r²SCAN+rVV10 gives Au1 Nb1 S2 [P6_3/mmc, No. 194] (spin-restricted) a cell volume per atom of 19 Å³/atom.
HSE06 gives Li3FeN2 (lithium iron nitride) [I-42d, No. 122] a cell volume per atom of 9 Å³/atom.
r²SCAN predicts that Hf1 Na3 O5 Tb1 [P-1, No. 2] has a cell volume per atom of 13 Å³/atom.
r²SCAN+rVV10 predicts that F1 Ga1 Pt2 Se5 [P-3m1, No. 164] has a cell volume per atom of 22 Å³/atom.
r²SCAN+rVV10 predicts that Bi2 Se5 [P-3, No. 147] has a cell volume per atom of 30 Å³/atom.
r²SCAN gives As5 Ca3 In1 W1 [P-1, No. 2] a cell volume per atom of 27 Å³/atom.
r²SCAN+rVV10 predicts that Ge3Se4 [R-3m] has a cell volume per atom of 22 Å³/atom.
r²SCAN+rVV10 predicts that CuAsF5 [Cc] has a cell volume per atom of 13 Å³/atom.
r²SCAN gives Hf1 O4 W1 [P2_1/c, No. 14] a cell volume per atom of 12 Å³/atom.
r²SCAN gives ZnHfN [Pc] a cell volume per atom of 13 Å³/atom.
r²SCAN+U predicts that O6 Si2 V1 [C2/c, No. 15] has a cell volume per atom of 11 Å³/atom.
r²SCAN predicts that Mn2Al3Si2 [I4/mmm] has a cell volume per atom of 12 Å³/atom.
r²SCAN+rVV10 predicts that Bi2 Pd2 Sn1 [P2_1/m, No. 11] has a cell volume per atom of 23 Å³/atom.
r²SCAN+rVV10 predicts that Ir1 O5 P2 [C2/c, No. 15] has a cell volume per atom of 13 Å³/atom.
r²SCAN predicts that Fe1 Ga1 Ge2 [C2/m, No. 12] has a cell volume per atom of 17 Å³/atom.
r²SCAN gives Al2O3 (alumina) [Cmc2_1, No. 36] a cell volume per atom of 13 Å³/atom. In the lab, Al2O3 (R-3c) shows a volume of 8.48 Å³/atom (diffraction).